Computed values

Calculations on Cr3NiPb4 [P-3m1] with r2SCAN yield a mean density of states in a window of roughly ±0.2 eV centred on EF of 0.617 states/eV per atom, a spin polarization around the Fermi energy of -9.42 % and a max. atomic spin moment ms of 3.836 μ_B.
With PBEsol, we obtain for a 2D sheet of HfSnSe2Te2 (biaxially strained in plane by +1.2%) (remark: doubtful) a mean density of states in a window of roughly ±0.2 eV centred on EF of 0.217 states/eV per atom.
Calculations on cubic V [Im-3m] with r2SCAN yield a mean density of states in a window of roughly ±0.2 eV centred on EF of 1.666 states/eV per atom, an average vF of 4.132 10⁵ m/s, a direction-averaged ωp of 8.211 eV and a directionally averaged resistivity–mean free path product of 3.511 10⁻¹⁶ Ω m². In the lab, V (Im-3m) shows a plasma energy of 5.16 eV (Drude fit by eye to infrared optical constants).
With PBE, we obtain for tetragonal Pt5InAs [P4/mmm] a mean density of states in a window of roughly ±0.2 eV centred on EF of 0.183 states/eV per atom.
Calculations on tetragonal GaSb2P3 [I-4m2] (using the GaAl2P3 cell parameters) with PBE yield a mean density of states in a window of roughly ±0.2 eV centred on EF of 0.588 states/eV per atom.
With r2SCAN, we obtain for tetragonal Mn3Co3Pt2 [P4mm] (+2.4% axial strain along [110] at fixed cross-section) (remark: not the ground state) a mean density of states in a window of roughly ±0.2 eV centred on EF of 0.550 states/eV per atom, a spin polarization around the Fermi energy of -39.28 % and a max. atomic spin moment ms of 3.890 μ_B.
With PBE, we obtain for ZrTi3NbN5 [I4mm] (-1.5% biaxial strain in the (001) plane) a mean density of states in a window of roughly ±0.2 eV centred on EF of 0.370 states/eV per atom, a strain energy of 9.208 meV/atom and a ⟨σ∥⟩ (tension positive) of -9.989 GPa.
With PBEsol, we obtain for tetragonal SiTa [I-4m2] a mean density of states in a window of roughly ±0.2 eV centred on EF of 0.504 states/eV per atom and an average vF of 6.404 10⁵ m/s.
Calculations on rhombohedral PbZnTe2 [R-3m] (at 4 GPa) with LDA yield a mean density of states in a window of roughly ±0.2 eV centred on EF of 0.208 states/eV per atom and an average vF of 6.729 10⁵ m/s.
With revPBE, we obtain for cubic Be4CuAl [F-43m] (biaxial ε∥ = -4.5%, (110) plane) a mean density of states in a window of roughly ±0.2 eV centred on EF of 0.149 states/eV per atom.
Calculations on BiSb [P63mc] with rSCAN yield a mean density of states in a window of roughly ±0.2 eV centred on EF of 0.222 states/eV per atom, an average vF of 3.294 10⁵ m/s and a ΔE relative to R3m of 142.8 meV/atom.
With r2SCAN, we obtain for NbWO4 [Cmmm] (-2.4% uniaxial strain along [100], other dimensions held) (remark: doubtful: the average over energy may be far from the value at the Fermi level itself, and can even change the other way) a mean density of states in a window of roughly ±0.2 eV centred on EF of 0.467 states/eV per atom.
Calculations on Ag with SCAN (remark: doubtful) yield a mean density of states in a window of roughly ±0.2 eV centred on EF of 0.258 states/eV per atom.
Calculations on tetragonal Ag2InN2I [I-4m2] with vdW-DF-C09 yield a mean density of states in a window of roughly ±0.2 eV centred on EF of 0.337 states/eV per atom.
Calculations on tetragonal ordered AlAs0.5Sb0.5 [P4/mmm] (at 2 GPa) with PBEsol yield a mean density of states in a window of roughly ±0.2 eV centred on EF of 0.505 states/eV per atom.
With RPBE, we obtain for Nb3Mo2N5 [C2/m] (on the lattice of Nb3Cr2N5) a mean density of states in a window of roughly ±0.2 eV centred on EF of 0.487 states/eV per atom.
Calculations on cubic Co2FeAl [Fm-3m] (using the Co2FeSi cell parameters) with PBE (remark: doubtful) yield a mean density of states in a window of roughly ±0.2 eV centred on EF of 0.264 states/eV per atom and a spin polarization around the Fermi energy of 59.00 %.
Calculations on rhombohedral CaRu2SnO6 [R32] with revTPSS yield a mean density of states in a window of roughly ±0.2 eV centred on EF of 0.526 states/eV per atom, a spin polarization around the Fermi energy of -53.67 % and a max. atomic spin moment ms of 0.949 μ_B.
With PBEsol, we obtain for NaPb3 [P4/mmm] (-2.25% biaxial strain in the (110) plane) (remark: doubtful) a mean density of states in a window of roughly ±0.2 eV centred on EF of 0.502 states/eV per atom, an average vF of 5.556 10⁵ m/s and a strain energy of 4.016 meV/atom.
Calculations on Ag2Li3F5 [I4/mmm] (at 3 GPa) with LDA (remark: doubtful) yield a mean density of states in a window of roughly ±0.2 eV centred on EF of 0.218 states/eV per atom.
With PBE, we obtain for orthorhombic NbOTe [Cmmm] a mean density of states in a window of roughly ±0.2 eV centred on EF of 0.708 states/eV per atom.
With SCAN, we obtain for orthorhombic TiNiGe2 [Pmn21] (biaxial ε∥ = -1.5%, (001) plane) a mean density of states in a window of roughly ±0.2 eV centred on EF of 0.448 states/eV per atom.
Calculations on TiPS3 [C2/m] with rev-vdW-DF2 yield a mean density of states in a window of roughly ±0.2 eV centred on EF of 0.592 states/eV per atom.
With PBEsol, we obtain for rhombohedral PdPtNi2 [R-3m] a mean density of states in a window of roughly ±0.2 eV centred on EF of 1.515 states/eV per atom, an average vF of 2.950 10⁵ m/s, a spin polarization around the Fermi energy of -71.58 % and a max. atomic spin moment ms of 0.797 μ_B.
With PBEsol, we obtain for orthorhombic CoNi2Si6 [Immm] (-1% uniaxial deformation along [010]) a mean density of states in a window of roughly ±0.2 eV centred on EF of 0.147 states/eV per atom, a strain energy of 0.493 meV/atom and a stress along the uniaxial loading direction (positive for tension) of -1.334 GPa.
With PBE, we obtain for orthorhombic PtPdGeSi [Pmn21] (+2% uniaxial deformation along [001]) a mean density of states in a window of roughly ±0.2 eV centred on EF of 0.258 states/eV per atom, a strain energy of 2.568 meV/atom and a stress along the uniaxial loading direction (positive for tension) of 2.548 GPa.
Calculations on cubic CaLaCo2O6 [Fm-3m] with r2SCAN yield a mean density of states in a window of roughly ±0.2 eV centred on EF of 0.810 states/eV per atom, a spin polarization around the Fermi energy of -81.52 % and a max. atomic spin moment ms of 1.809 μ_B.